Calculated properties

1. LuNi$_{3}$ [P$\bar{4}$m2]: r²SCAN V/N 13.5 Å^3/atom
2. Y4AgSi3As2 [R-3m]: r²SCAN formation enthalpy -1.11 eV/atom
3. ZnGa2GeN4 [Pmn21], Al on Ge's site: r²SCAN, against HSE06's band edges acceptor transition level relative to the valence band maximum 0.28 eV, deepest defect level measured from the nearest band edge 0.28 eV
4. norsethite BaC$_{2}$MgO$_{6}$ [R$\bar{3}$m]: r²SCAN formation enthalpy -2.33 eV/atom [experiment: formation enthalpy = -2351 kJ/mol (powder, 298.15 K, temperature dependence of the solubility product)]
5. Al$_{4}$CN$_{2}$O [I$\bar{4}$2m]: HSE calculated E$_{g}$^dir 3.60 eV
6. Rh7PdZn6Te [P3m1], (0001) surface: r²SCAN (remark: on the second side of (0001), with the saddle 0.74 eV below the gas) r2SCAN H$_{2}$(g) dissociative chemisorption barrier 0 eV
7. Li3TaO4 [I-43m]: HSE calculated E$_{g}$ 6.14 eV [experiment: Li3TaO4 (alloy, Fm-3m): band gap = 4.65 eV]
8. Be2GeSiN4 [I-42m]: r²SCAN K$_{0}$ 230 GPa
9. Na$_{2}$Se [P6$_{3}$/mmc]: HSE06+D3 calculated E$_{g}$^dir 2.71 eV, calculated fundamental gap including spin–orbit effects 2.58 eV, density 2.83 g/cm3, energy above the lowest-energy combination of other phases 182 meV per atom [experiment: Na2Se (Fm-3m): density = 2.625 g/cm³ (283 K)]
10. GdMoN$_{3}$ [C2/c]: r²SCAN density 6.54 g/cm3, energy above the lowest-energy combination of other phases -85 meV per atom, cohesive energy per atom 5.88 eV/atom
11. Pb$_{15}$PtS$_{32}$ [I4]: HSE net magnetization 0.00 μ_B/atom
12. CdP$_{2}$S$_{2}$Ta$_{3}$ [P$\bar{6}$2m]: r²SCAN K$_{0}$ 95 GPa